Calculated properties

Na4MgCu [I422] by GGA-PBEsol → mean atomic volume 27.6 Å³ per atom
LaBiFe₂O₆ [R32], at a pressure of 7.5 GPa by GGA-PBEsol → mean atomic volume 10.7 Å³ per atom
CaF2-type CoSi₂, biaxial ε_∥ = +1.6%, (001) plane by vdW-DF2 → mean atomic volume 13.9 Å³ per atom; vs experiment: unstrained CoSi2 (Fm-3m): volume = 12.87 Å³/atom (diffraction)
InGa5AlSb7 [R3m], +1.6% biaxial strain in the (10-10) plane by PET-MAD-S 1.6 (machine-learned potential) → mean atomic volume 30.5 Å³ per atom
Li2PdPbO4 [I-4m2] by GGA-PBEsol → mean atomic volume 11.0 Å³ per atom
Ta3NbC4 [Pm-3m], +1.6% biaxial strain in the (001) plane by GGA-PBE → mean atomic volume 11.5 Å³ per atom
SnGeO₂ [Cmc2₁], at a pressure of 1.5 GPa by optB88-vdW → mean atomic volume 16.2 Å³ per atom
Zr₃Si₃N₈ [Pm] by GGA-PBEsol → mean atomic volume 13.2 Å³ per atom
Pb2ZnSe3 [P-3m1] by PET-MAD-S 1.6 (machine-learned potential) → mean atomic volume 25.6 Å³ per atom
NbMo₂N₃ [P6₃/mmc] by PET-MAD-S 1.6 (machine-learned potential) → mean atomic volume 10.3 Å³ per atom
Ti₅SnN₆ [C2/m] by GGA-PBEsol → mean atomic volume 9.9 Å³ per atom
TaSiC₂ [P3m1] by PET-OMat-S (machine-learned potential) → mean atomic volume 12.0 Å³ per atom